Computed values

According to r²SCAN, indium antimonide (space group #87) (lattice fixed to that of InBi) (remark: doubtful) has a D(E) averaged from about 0.2 eV below to about 0.2 eV above E_F of 0.475 states/eV per atom.
According to r²SCAN, NiPdSb (space group #216) has a cell volume per atom of 17 Å3/atom.
According to r2SCAN+rVV10, Al₂AgCuC₂O₂Cl₈ (space group #1) (remark: doubtful: it includes the strain energy of another functional's geometry) has a formation energy of -1.2 eV/atom.
According to r²SCAN, BaPdZn2 (space group R-3m) (+3.6% biaxial strain in the (0001) plane) has a lowest optical phonon frequency at Γ (imaginary shown as negative) of 47.54 cm-1.
According to DFT-LDA, Zn₃CuIr₂ (space group #65) has a D(E) averaged from about 0.2 eV below to about 0.2 eV above E_F of 0.196 states/eV per atom.
At the PET-OMat-S+D3(BJ) (machine-learned potential) level, AlInMg₃S₆ (space group #160) shows a cell volume per atom of 22 Å3/atom.
At the vdW-DF3-opt1 level, Sn₂ZrTiAs₂ (space group #99) (remark: doubtful: it includes the strain energy of another functional's geometry) shows a formation energy of -0.4 eV/atom.
According to optB88-vdW, Pt₅Se₆Te₄ (space group #156) (at 2 GPa) has a D(E) averaged from about 0.4 eV below to about 0.4 eV above E_F of 0.325 states/eV per atom.
At the DFT-LDA level, Zn₄SSeTe₂ (space group #8) (-1.5% [010] uniaxial strain) shows a cell volume per atom of 24 Å3/atom.
According to AM05, CsMg4Bi3 (space group P4/mmm) has a lowest optical phonon frequency at Γ (imaginary shown as negative) of 39.68 cm-1.
At the GGA-PBEsol level, WTa₂N₃ (space group #190) (lattice fixed to that of Ta₂NbN₃) shows a lowest optical phonon frequency at Γ (imaginary shown as negative) of 103.2 cm-1.
According to HSE, Ag₂AuSc (space group #139) has a D(E) averaged from about 0.2 eV below to about 0.2 eV above E_F of 0.292 states/eV per atom and a mean Fermi velocity ⟨v_F⟩ of 7.514 10⁵ m/s.
According to GGA-PBEsol, iron distannide (space group #123) has a D(E) averaged from about 0.4 eV below to about 0.4 eV above E_F of 0.825 states/eV per atom, a spin polarisation near the Fermi level of -23.26 %, a highest phonon frequency at q = 0 for the cell used in the calculation of 206.2 cm-1 and a largest local spin magnetic moment μ_spin of 1.198 Bohr magnetons. In experiments on FeSn2 (C16 (CuAl2 type), I4/mcm), the ordered moment is 1.64 μB (for Fe, 5 K).
According to r2SCAN+rVV10, ReLi₂Br₆ (space group #148) (remark: not the ground state) has a magnetic moment of 0.3 μB per atom.
According to HSE06+D3, C₅N₄ (space group #161) (at 0.5 GPa) has a cell volume per atom of 14 Å3/atom.
According to DFT-LDA, Cs₄OCl₂ (space group #139) (remark: doubtful) has a hole eff. mass (directional harmonic avg.) of 0.824 mₑ.
At the GGA-PBEsol level, AlTi₂N (space group #166) shows a formation energy of -1.2 eV/atom.
At the SCAN+rVV10 level, FeBr4 (space group Cmmm) shows a magnetic moment of 0.0 μB per atom.
According to r²SCAN, tetragonal barium peroxide (-3% [100] uniaxial strain) has a cell volume per atom of 16 Å3/atom. As measured, unstrained BaO2 (I4/mmm) has a volume of 16.52 Å³/atom (diffraction).
At the HSE level, bct silicon (space group #139) shows a computed band gap of 0.8 eV. In experiments on Si (cubic, Fd-3m), the band gap is 1.12 eV (298 K).
According to HSE, AlIn₄P₄Sb (space group #44) ([010] axis strained by +1.5%, remaining dimensions unchanged) has a computed smallest direct gap of 0.929 eV, a strain energy E_s of 2.182 meV/atom and a uniaxial stress (tension positive) of 1.760 GPa.
At the r²SCAN level, LuMgNS (space group #123) (lattice fixed to that of MgScNS) (remark: doubtful: two programs disagree under PBEsol) shows a ⟨ε_∞⟩ of 7.377 and a n_avg (long-wavelength limit, mean over directions) of 2.716.
At the r²SCAN level, Zn₂Pb₂S₃Se (space group #156) shows a formation energy of -0.6 eV/atom.
At the GGA-PBEsol level, MoVNb₂ (space group #216) shows a lowest optical phonon frequency at Γ (imaginary shown as negative) of 199.6 cm-1.